According to r2SCAN meta-GGA, Cs2Cd3Nb2S9 (P1) has a calculated band gap of 1.25 eV.
According to r2SCAN meta-GGA, CeCo3P2 (P6/mmm) has a calculated band gap of 0.00 eV.
At the DFT (PBE) level, CrSnS2Cl (Pnma) shows a calculated band gap of 0.25 eV.
At the HSEsol level, CsLiMg2Bi2 (P4/nmm) shows a calculated band gap of 1.23 eV.
At the HSE06 hybrid DFT level, Y2Th2GeTe5 (P2/m) shows a calculated band gap of 0.53 eV.
At the HSE06 hybrid DFT level, NaPF6 (R3) shows a calculated band gap of 10.08 eV.
According to r2SCAN+D4, IrTeBr (Pmmn) has a calculated band gap of 0.00 eV.
According to HSE06 hybrid DFT, Cs2KBP2 (R-3m) has a calculated band gap of 2.48 eV.
According to r2SCAN+rVV10, Ba2SbAs (P2_12_12_1) has a calculated band gap of 0.66 eV.
At the r2SCAN+rVV10 level, Ba5PbP2 (C2/c) shows a calculated band gap of 0.50 eV.
According to DD-r2SCANH with spin-orbit coupling, Rb2Cu2TiS4 (P4_2/mcm) has a calculated band gap of 3.11 eV. Experimentally, Rb2Cu2TiS4 (P42/mcm) has a band gap of 2.19 eV (optical absorption).
According to HSE06 hybrid DFT, LuAgF4 (P-1) has a calculated band gap of 4.53 eV.
According to HSE06 hybrid DFT, Cs6PtSeI2 (P4mm) has a calculated band gap of 2.45 eV.
According to DFT (PBE), YAlO (P4/nmm) has a calculated band gap of 0.00 eV.
At the HSE06 hybrid DFT level, MgBe2H6 (Ibam) shows a calculated band gap of 6.28 eV.
According to HSE06 hybrid DFT, PtS2 (Fd-3m) has a calculated band gap of 2.11 eV. Measurements on PtS2 (P-3m1) find a band gap of 0.95 eV (layer-type structure).
According to r2SCANh, K2TeO3 (P-3) has a calculated band gap of 4.67 eV.
At the HSE06 hybrid DFT level, Sr4Ta2O9 (P321) shows a calculated band gap of 5.50 eV. As measured, Sr4Ta2O9 (cubic) has a band gap of 4.81 eV (powder).
According to HSE06 hybrid DFT, Cd2SiTe4 (I-4) has a calculated band gap of 1.84 eV.
At the r2SCAN meta-GGA level, CaCu2Sn2 (C2/m) shows a calculated band gap of 0.00 eV.
At the r2SCAN+rVV10 level, Ta6C3O (R-3m) shows a calculated band gap of 0.00 eV.
At the r2SCAN+U level, LiNi(SO4)(OH) (P-1) shows a calculated band gap of 3.96 eV.
According to HSE06 hybrid DFT, K2NiS2 (I4/mmm) has a calculated band gap of 2.72 eV.
According to HSE06 hybrid DFT, K3PdBi (Cmcm) has a calculated band gap of 0.00 eV.
According to r2SCAN meta-GGA, Rh2IrPt6B (R3m) has a calculated band gap of 0.00 eV.
According to HSE06 hybrid DFT, Cs3GeF7 (Pm-3m) has a calculated band gap of 7.53 eV.
At the DD-r2SCANH with spin-orbit coupling level, Ra2BaUO6 (Fm-3m) shows a calculated band gap of 4.53 eV.
At the r2SCAN+rVV10 level, Rb3W2I9 (R3m) shows a calculated band gap of 1.55 eV.
At the HSE06 hybrid DFT level, TlB3O6 (C2) shows a calculated band gap of 3.36 eV.
At the r2SCAN meta-GGA level, Sm5ZnBi3 (P6_3/mcm) (remark: 4f levels left out) shows a calculated band gap of 0.00 eV.
According to DD-RSH-CAM with spin-orbit coupling, KBiClF6 (Cm) has a calculated band gap of 6.24 eV.
At the r2SCAN+U level, MnMo2O7 (P63/m) shows a calculated band gap of 2.49 eV.